intermetallic Nb2Fe3Ir in P6_3/mmc, hexagonal, (10-10) surface | RPBE (remark: on (10−10), next to Fe and Nb) | DFT-RPBE energy of side-by-side H2 dissociation products -1.35 eV
hafnium niobium gallium carbide HfNb3Ga2C2 in P3m1, trigonal | r²SCAN+rVV10 | ΔHf -0.69 eV per atom
monoclinic Ga2S3 | r²SCAN+rVV10 | atomic volume 21.5 Å³/atom; vs experimental value: volume 21.34 Å³/atom (294 K, diffraction)
Zn5Te4Se in I-4, tetragonal, (120) surface | the study of adsorption in HSE06 (starting from r²SCAN+rVV10's structures) | O adsorption energy (HSE06) 2.06 eV | S adsorption energy (HSE06) 0.73 eV | oxygen adsorption energy minus sulfur adsorption energy with the HSE06 hybrid functional 1.333 eV
manganese germanide Mn7Ge in I4mm, tetragonal | r2SCAN | atomic volume 14.1 Å³/atom
Tl3TaSe2S2 in P-42_1m, tetragonal | r²SCAN+rVV10 | vertical energy gap from the conduction band edge to the next band up 0.00 eV | minimum energy spacing between the highest and second-highest valence bands near the band edge 0.00 eV | effective hole mass mh* along the direction of smallest mass 1.09 m₀ | mh* along the heaviest direction 1.54 m₀ | depth of the highest opposite-spin valence state below the valence band maximum 0.00 eV | energy separation between the highest and second-highest valence bands at the VBM k-point 0.02 eV
indium aluminum antimonide InAl2Sb3 in Cc, monoclinic | r2SCAN | K0 52 GPa
intermetallic Pd4Au3 in Immm, orthorhombic, Be_i | r2SCAN | binding energy of a single interstitial Be atom 0.61 eV | volume change on inserting one Be atom 10.7 Å3 | ΔM_tot of the cell on adding one Be atom 0.00 Bohr magnetons
Ag2CdSn3Se8 in R-3m | r²SCAN+rVV10 | atomic volume 25.8 Å³/atom
scandium titanium nitride ScTiN2 in R-3m, rhombohedral | PBEsol | ΔHf -2.01 eV per atom
calcium molybdenum oxide Ca6MoO8 in Fm-3m, cubic | r2SCAN | ΔHf -3.00 eV per atom
magnesium phosphide MgP4 in P2_1/c, monoclinic, (100) surface | r2SCAN | IP 4.20 eV
zinc-blende AlAs in F-43m | a fit to the RPA's screening (on r²SCAN's bands) | screening wave vector 1.17 Å⁻¹
ReO2F3 in Cmce, orthorhombic | G₀W₀@r²SCAN | calculated difference between the direct and fundamental G0W0 band gaps without excitonic effects 0.00 eV
Th2Ru in C2/m | r2SCAN | atomic volume 26.4 Å³/atom
BaSrGdBiO6 in P2_1, monoclinic | r²SCAN+rVV10 | K0 128 GPa